* MoAlN$_{2}$ in P3m1: HSE06 (remark: doubtful: it includes the strain energy of another functional's geometry) E$_{form}$ -0.56 eV atom⁻¹
* TaWMo$_{2}$As$_{4}$ in Amm2: HSE06 N(E) within ~0.2 eV of E$_{F}$ 0.274 states/eV per atom
* monoclinic hafnium(IV) oxide, at 4 GPa: DD-RSH-CAM computed minimum direct band gap 6.850 eV; vs measured: HfO2 (monoclinic, P21/c) at ambient pressure: smallest direct gap = 5.61 eV (powder, 300 K, diffuse reflectance)
* NbAu2 in I4/mmm: PBEsol N(E) within ~0.2 eV of E$_{F}$ 0.605 states/eV per atom, mean Fermi velocity ⟨v$_{F}$⟩ 6.995 10⁵ m/s, polycrystalline shear modulus in the Voigt-Reuss-Hill approximation 52.99 GPa, Hill-averaged Young's modulus 145.3 GPa, C11 232.5 GPa, C12 156.5 GPa
* ZrTiSe4 in P2/m: rVV10 calculated density 5.200 g/cm³, mean nearest-neighbor separation 2.627 Å, cell parameter a 6.102 Å, cell parameter along the b axis 3.708 Å, unit cell dimension c 6.422 Å, cell angle beta (conventional cell) 90.07 degrees
* WOF3 in Cmcm: r²SCAN N(E) within ~0.4 eV of E$_{F}$ 0.551 states/eV per atom
* Sn2CAs4 in Aea2: PET-OMat-S (machine-learned potential) E$_{form}$ 0.44 eV atom⁻¹
* BaSrGe in F$\bar{4}$3m: PBEsol bulk modulus 25 GPa